First-principles data

Task: estimate the r2SCAN result for Na2Co2Ge2O7 in Ama2.
Answer: net moment 0.00 μB per atom

Q: What does PET-OMat-S (machine-learned potential) give for hcp Hf in P63/mmc?
A: The volume is 22.4 Å³ per atom.
Experimentally, it has a volume of 22.38 Å³/atom (diffraction).